Computed values

We ran r2SCAN+rVV10 on TiCCl5F3 (space group P-1) and found that its volume is 20.3 A^3/atom. When lithium palladium oxide (LiPdO2) (space group C2/m, monoclinic) is calculated with r2SCAN, the volume is 9.9 A^3/atom. When nickel trifluoride (space group R-3, rhombohedral) is calculated with r2SCANh, the volume is 10.6 A^3/atom. We ran r2SCAN+D4 on N3S4Br (space group Cmcm, orthorhombic) and found that its volume is 20.7 A^3/atom. We ran r2SCAN on silver(II) oxide (space group R-3, rhombohedral) and found that its volume is 13.1 A^3/atom. Measurements on AgO (C2/c) find a volume of 13.33 Å³/atom (diffraction). When titanium manganese cobalt carbide (TiMnCo2C) (space group P4/mmm, tetragonal) is calculated with r2SCAN, the volume is 11.4 A^3/atom. When barium hexafluorohafnate (space group Fm-3m, cubic) is calculated with PBE0, the volume is 24.4 A^3/atom. We ran HSE06 on CsAu3SbP (space group R3m, rhombohedral) and found that its volume is 35.9 A^3/atom. We ran r2SCAN on intermetallic YIr5 (space group P6/mmm, hexagonal) and found that its volume is 17.2 A^3/atom. We ran HSE06 on cesium magnesium bromide (space group P63/mmc, hexagonal) and found that its volume is 34.5 A^3/atom. When chalcopyrite cadmium germanium arsenide (space group I-42d, tetragonal) is calculated with r2SCAN, the volume is 25.3 A^3/atom. When RhOF (space group P63mc) is calculated with optB86b-vdW, the volume is 12.1 A^3/atom. We ran r2SCAN on AgGaSiTe4 (space group Pc, monoclinic) and found that its volume is 31.6 A^3/atom. We ran r2SCAN+rVV10 on lithium calcium arsenide (LiCaAs) (space group Pnma, orthorhombic) and found that its volume is 20.2 A^3/atom. We ran r2SCAN on intermetallic YPtZn2 (space group Pnma, orthorhombic) and found that its volume is 18.5 A^3/atom. We ran r2SCAN+U on nickel technetium oxide (NiTcO3) (space group R3c, rhombohedral) and found that its volume is 10.4 A^3/atom. We ran r2SCAN on titanium cobalt boride (TiCoB3) (space group Cmcm, orthorhombic) and found that its volume is 8.2 A^3/atom. When silver bromide (AgBr2) (space group C2/c, monoclinic) is calculated with HSEsol, the volume is 27.7 A^3/atom. We ran PBE on lithium copper titanium sulfide (LiCu3TiS4) (space group P-43m, cubic) and found that its volume is 18.6 A^3/atom. When lithium metavanadate (space group Pnma, orthorhombic) is calculated with r2SCAN+rVV10, the volume is 13.2 A^3/atom. When RhSCl (space group P21/m, monoclinic) is calculated with r2SCAN+rVV10, the volume is 19.3 A^3/atom. When intermetallic K2NaInBi2 (space group Pmc21, orthorhombic) is calculated with r2SCAN+rVV10, the volume is 33.7 A^3/atom. When uranium osmium silicide (UOs2Si2) (space group I4/mmm, tetragonal) is calculated with r2SCAN, the volume is 16.7 A^3/atom. When TlHgO2Cl (space group C2/m) is calculated with HSE06, the volume is 20.7 A^3/atom.